Computed values

With HSE06@PBE, we obtain for AlGe2TaO6 (Fm-3m) a computed minimum direct band gap of 3.205 eV.
Calculations on 2H-gallium monosulfide with GW (G0W0 from PBE) yield a computed minimum direct band gap of 2.932 eV. Measurements on it find a smallest direct gap of 2.92 eV (modulated reflectance at room temperature).
Calculations on spinel Al2HgS4 with PBE0@PBE yield a computed minimum direct band gap of 2.962 eV.
With PBE0@PBE, we obtain for ordered Mg0.5Cd0.5Se (R3m) (+1% equibiaxial strain in (10-10)) a computed minimum direct band gap of 2.653 eV.
With PBE+D3(BJ), we obtain for SiO2 (silicon(IV) oxide) (Pna2_1) (ε_[001] = +2.4%, uniaxial) a computed minimum direct band gap of 5.679 eV. Experimentally, unstrained SiO2 (P42/mnm) has an optical gap of 8.75 eV (single crystal, 290 K, optical absorption threshold).
Calculations on brookite titanium(IV) oxide (Pbca) (ε_[010] = -1%, uniaxial) with GFN1-xTB (tight binding) yield a computed minimum direct band gap of 2.134 eV. In the lab, unstrained TiO2 (brookite, Pbca) shows a band gap of 3.0 eV.
With PBE, we obtain for Ga6AlInP8 (Pm) (-0.8% uniaxial strain along [010]) a computed minimum direct band gap of 1.296 eV.
With HSE03, we obtain for a sheet of SnBiInSe4 a computed minimum direct band gap of 1.274 eV.
Calculations on Ca3Cl3P perovskite (+1.2% shear, axes [110] and [001]) with revTPSS yield a computed minimum direct band gap of 1.908 eV.
Calculations on N2OSiTi (Cc) (+1.2% equibiaxial strain in (001)) with PBEsol yield a computed minimum direct band gap of 2.446 eV.
Calculations on ZrO2 (zirconium oxide) (P4_2/nmc) (ε_[001] = +2.4%, uniaxial) with HSE06@PBE yield a computed minimum direct band gap of 6.238 eV. When ZrO2 (tetragonal, P42/nmc) is measured, the smallest direct gap is 5.87 eV (film, nanostructure, 5 nm layers in Al2O3 nanolaminate, Al2O3 absorption subtracted, optical transmission and reflection).
With PBE, we obtain for CdMg5O6 (C2/m) (+0.75% equibiaxial strain in (001)) a computed minimum direct band gap of 2.884 eV.
With PBE+D4, we obtain for In2O3 (indium sesquioxide) (Fdd2) a computed minimum direct band gap of 0.614 eV. Experiment gives In2O3 (bixbyite, Ia-3) an optical gap of 3.71 eV.
With r²SCAN, we obtain for ordered In0.5Ga0.5N (R3m) a computed minimum direct band gap of 0.401 eV. When In0.5Ga0.5N (alloy, wurtzite, P63mc) is measured, the band gap is 1.75 eV (film, 295 K, optical absorption).
Calculations on Ga2InLa2N7Sc2 (Imm2) (with the lattice vectors of Y2Sc2InGa2N7) with HSE06 yield a computed minimum direct band gap of 1.276 eV.
Calculations on YScInN3 (Imm2) with MS2 yield a computed minimum direct band gap of 1.871 eV.
Calculations on ordered W0.75Mo0.25Se2 (P-6m2) with GFN1-xTB (tight binding) yield a computed minimum direct band gap of 1.302 eV.
With HSE06, we obtain for ordered GeZr0.5Ti0.5O3 (I4mm) a computed minimum direct band gap of 3.778 eV.
Calculations on MgTiO3 (R-3) (on the lattice of CdTiO3) with HSEsol yield a computed minimum direct band gap of 5.045 eV. Experimentally, unstrained MgTiO3 (geikielite, R-3) has a band gap of 3.7 eV.
With PBEsol, we obtain for cubic GeTe (Fm-3m) (remark: doubtful: the gap is so narrow that the bands may be crossed or inverted) a computed minimum direct band gap of 0.094 eV.
With PBEsol, we obtain for a two-dimensional structure of SnSO4 (tin(II) sulfate) (isotropic in-plane strain of -1%) a computed minimum direct band gap of 4.438 eV.
Calculations on AsGaLuP (Pmm2) (-1.6% equibiaxial strain in (010)) with PBE0@PBE yield a computed minimum direct band gap of 2.086 eV.
Calculations on HfO2 (P42/nmc) with PBE yield a computed minimum direct band gap of 4.736 eV. In the lab, HfO2 (phase not stated) shows a smallest direct gap of 5.9 eV.
With AM05, we obtain for vacancy-ordered double perovskite rubidium hexachlorotellurate(IV) (-3.6% equibiaxial strain in (001)) a computed minimum direct band gap of 2.621 eV.
With GFN1-xTB (tight binding), we obtain for ordered W0.75Mo0.25S2 (P-6m2) (under 2 GPa) a computed minimum direct band gap of 1.234 eV. When W0.75Mo0.25S2 (alloy, P63/mmc) is measured, the optical gap is 1.9 eV (1 layer, reflectance contrast at room temperature).
With PBEsol, we obtain for Cd5S6Zn (R3) (-2% equibiaxial strain in (0001)) a computed minimum direct band gap of 1.145 eV.
Calculations on Al2Ga2O8Si (C2/m) with PBE0@PBE yield a computed minimum direct band gap of 6.107 eV.
With PBEsol, we obtain for BiLiO6SnTi (R3) (+2.25% [11-20] uniaxial strain, lateral dimensions fixed) a computed minimum direct band gap of 2.259 eV.
With HSE06, we obtain for Ca2NF (P-3m1) a computed minimum direct band gap of 2.551 eV.
With PBE, we obtain for HfTi3O8 (P2/m) a computed minimum direct band gap of 1.992 eV.
With GW (G0W0 from PBE), we obtain for ZnTe (zinc telluride) (P6_422) a computed minimum direct band gap of 0.964 eV. When ZnTe (F-43m) is measured, the band gap is 2.26 eV (bulk).
With LDA, we obtain for ordered MnZr0.5Ti0.5O3 (R3) (-0.75% equibiaxial strain in (0001)) a computed minimum direct band gap of 1.012 eV.